Simulation summary

Within PBEsol, Rb3KCl4 [Pm-3m] is found to have a transverse speed of sound in a polycrystal of 1.806 km/s and an elastic Debye temperature of 184.9 K. As measured, K0.25Rb0.75Cl (alloy, rock salt, Fm-3m) has a transverse speed of sound of 1.733 km/s (300 K, Hill average from single-crystal stiffnesses, resonance).
LiIrGa2 [Fm-3m] was studied in PBEsol, where its lattice constant a equals 6.016 Å, its density equals 10.33 g/cm³ and its mean distance to the nearest neighbour equals 2.605 Å. In the lab, it shows a = 6.004 Å (diffraction).